Simulation summary

[r2SCAN+rVV10] orthorhombic AlCuNa2Sb2 in Ibam: formation energy = -0.35 eV atom⁻¹
[r2SCAN, from the optical spectrum] post-perovskite IrNaO3: conduction-electron plasma energy = 3.08 eV
[r2SCAN, from the optical spectrum] rhombohedral ordered Zr0.5Ti0.5N in R-3m: conduction-electron plasma energy = 7.48 eV
[r2SCAN+rVV10] monoclinic BKSe2 in C2/c (remark: without LO-TO splitting): highest-frequency Γ mode without LO–TO splitting = 699 cm-1
[r2SCAN+rVV10] orthorhombic CuMg2 in Fddd: average volume per atom = 17.6 Å³/atom [experiment: volume 18.22 Å³/atom (diffraction)]
[r²SCAN] FeIr3 in P4/mmm: ρ = 19.14 g/cc, decomposition energy ΔE_d (compound minus competing phases) = 51 meV atom⁻¹, atomization energy per atom = 6.57 eV atom⁻¹, N(E_F) = 0.73 per eV per atom [experiment: FeIr3 (chengdeite, Pm-3m): density 19.3 g/cm³ (X-ray density)]
[r²SCAN] cubic BIr3Ti in Pm-3m: mean absorption cross section per unit volume of a small sphere in water at wavelengths from 700 to 1350 nm = 4.8 μm² per μm³, mean absorption cross section per unit volume of a small sphere in water at wavelengths from 400 to 700 nm = 6.1 μm² per μm³
[GGA-PBEsol] tetragonal AsSiTe2Zr2 in P-4m2: bulk resistivity at room temperature = 18.2 μΩ·cm
[r²SCAN] Pb3(BO3)F3 in P1: magnetic moment per atom = 0.00 μB/atom
[an optimally tuned hybrid] CaSc2O4 in Fd-3m: theoretical energy band gap = 6.54 eV
[r²SCAN] rhombohedral BaHf4S8 in R-3m: formation energy = -1.94 eV atom⁻¹
[r2SCAN+D4] orthorhombic AsHfTe in Immm: magnetic moment per atom = 0.00 μB/atom
[HSE06 with spin-orbit coupling] tetragonal AsRbTeZn2 in P4/mmm: CBM spin splitting (HSE06) = 0.000 meV, energy gap E_g from the HSE06 hybrid functional with spin–orbit interaction = 1.45 eV, VBM spin splitting (HSE06) = 0.000 meV, α_R (CBM, HSE06) = 0.00 eV Å, HSE06 Rashba coefficient α_R at the VBM = 0.00 eV Å, difference between the minimum direct gap and the fundamental gap (HSE06+SOC) = 0.00 eV
[r²SCAN] monoclinic O6SnTi2 in C2/c: average volume per atom = 11.1 Å³/atom
[GGA-PBE] hexagonal KS2Zr in P63/mmc: theoretical energy band gap = 0.00 eV
[r²SCAN] Nb3Au2 in I4/mmm: width of the hyperbolic energy window = 0.00 eV, C* (CIE L*C*h) = 3, L* colour parameter = 80, color coordinate a* = -3, b* = 0.00, minimum plasma frequency over polarization directions = 3.61 eV
[r2SCAN+rVV10] La3In3SnTe7 in R3: average volume per atom = 35.7 Å³/atom
[G0W0@r2SCAN] BeAl2S4 in I-4: G0W0-corrected r2SCAN minimum direct band gap = 4.82 eV, direct QP gap minus fundamental QP gap (G_0W_0 from r2SCAN) = 0.03 eV
[r²SCAN] cubic Mo3Nb in Fm-3m: average volume per atom = 16.1 Å³/atom
[r²SCAN] Ca4MgSi2N6 in C2/m: average volume per atom = 13.5 Å³/atom
[an optimally tuned hybrid with spin-orbit coupling] KAsSe2 in P-1: theoretical energy band gap = 2.37 eV
[r²SCAN] tetragonal Al2Au2Sr in P4/nmm: formation energy = -0.69 eV atom⁻¹
[r²SCAN] hexagonal BPt2 in P63/mmc: ρ = 17.36 g/cc, atomization energy per atom = 6.04 eV atom⁻¹, N(E_F) = 0.604 per eV per atom
[r2SCAN+rVV10] AgI3O8 in I-4: ρ = 5.47 g/cc, decomposition energy ΔE_d (compound minus competing phases) = 4 meV atom⁻¹, atomization energy per atom = 2.85 eV atom⁻¹